Computed values

NiRhSn4 in P4/mmm, no. 123 by the RPA on formation and cohesion (on r²SCAN's orbitals) (remark: from white Sn) -> RPA-calculated E_form -0.36 eV per atom
PaZrCo in Fddd by the RPA on formation and cohesion (on r²SCAN's orbitals) (remark: from hcp Zr and ferromagnetic hcp Co) -> RPA-calculated E_form -0.29 eV per atom
CaGa2 in P63/mmc by the RPA on formation and cohesion (on r²SCAN's orbitals) -> RPA-calculated E_form -0.52 eV per atom, RPA cohesive energy 2.85 eV per atom [experimental value: formation enthalpy = -116 kJ/mol, or -0.402 eV per atom (give or take 0.05, at 298 K, by liquid-gallium solution calorimetry)]
Sn5Te7 in C2/m, no. 12 by the RPA on formation and cohesion (on r²SCAN's orbitals) (remark: from white Sn) -> RPA-calculated E_form -0.21 eV per atom
BaSnF4 (barium tetrafluorostannate) in P4/nmm, no. 129 by the RPA on formation and cohesion (on r²SCAN's orbitals) (remark: from white Sn) -> RPA-calculated E_form -3.26 eV per atom
alpha-sodium metavanadate by the RPA on formation and cohesion (on r²SCAN's orbitals) -> RPA-calculated E_form -2.37 eV per atom [experimental value: formation enthalpy = -1191.6 kJ/mol (monoclinic, 298 K)]
AgCaGa in P-6m2, no. 187 by the RPA on formation and cohesion (on r²SCAN's orbitals) -> RPA-calculated E_form -0.35 eV per atom, RPA cohesive energy 2.69 eV per atom
NaCl-type thorium monocarbide by the RPA on formation and cohesion (on r²SCAN's orbitals) -> RPA-calculated E_form -0.39 eV per atom [experimental value: formation enthalpy = -29.6 kcal/mol, or -0.6418 eV/atom (single crystal, 298 K)]